Calculated properties

## NaCaTiTaO6 (space group Pc)
r2SCAN+rVV10 results
average volume per atom: 11 Å^3/atom

## MgPt3Ga3 (space group R3m)
DFT-r2SCAN results
average volume per atom: 16 Å^3/atom

## Tl2Hg3Se4 (space group C2/c)
r2SCAN+rVV10 results
average volume per atom: 28 Å^3/atom
lab value: volume 27.26 Å³/atom (293 K, diffraction)

## SrMgMn(PO4)2 (space group P-1)
r2SCAN+U results
average volume per atom: 12 Å^3/atom

## NOF (space group P212121)
r2SCAN+rVV10 results
average volume per atom: 13 Å^3/atom

## KNb3O8 (space group P21/c)
DFT-r2SCAN results
average volume per atom: 13 Å^3/atom
lab value: KNb3O8 (Cmcm): volume 14.91 Å³/atom (diffraction)

## InGe2Sb (space group I-42d)
r2SCAN+rVV10 results
average volume per atom: 29 Å^3/atom

## Sr3NpO6 (space group R-3)
DFT-r2SCAN results
average volume per atom: 17 Å^3/atom

## orthorhombic CaTiO3 (space group Pnma)
DFT-HSE06 results
average volume per atom: 11 Å^3/atom
lab value: volume 11.17 Å³/atom (298 K, diffraction)

## PrCu2Si2 (space group I4/mmm)
DFT-r2SCAN results
average volume per atom: 17 Å^3/atom

## Y6CoBi2 (space group P-62m)
DFT-r2SCAN results
average volume per atom: 28 Å^3/atom

## RbNa2CrO4 (space group I-42m)
r2SCAN+U results
average volume per atom: 16 Å^3/atom

## Y6BiO12 (space group R-3)
DFT-r2SCAN results
average volume per atom: 14 Å^3/atom

## CdZnSn2As4 (space group I-4)
r2SCAN+rVV10 results
average volume per atom: 26 Å^3/atom

## Ag2InBS4 (space group I-4)
DFT-r2SCAN results
average volume per atom: 20 Å^3/atom

## L21 ScCu2In
r2SCAN+rVV10 results
average volume per atom: 16 Å^3/atom
lab value: volume 16.09 Å³/atom (diffraction)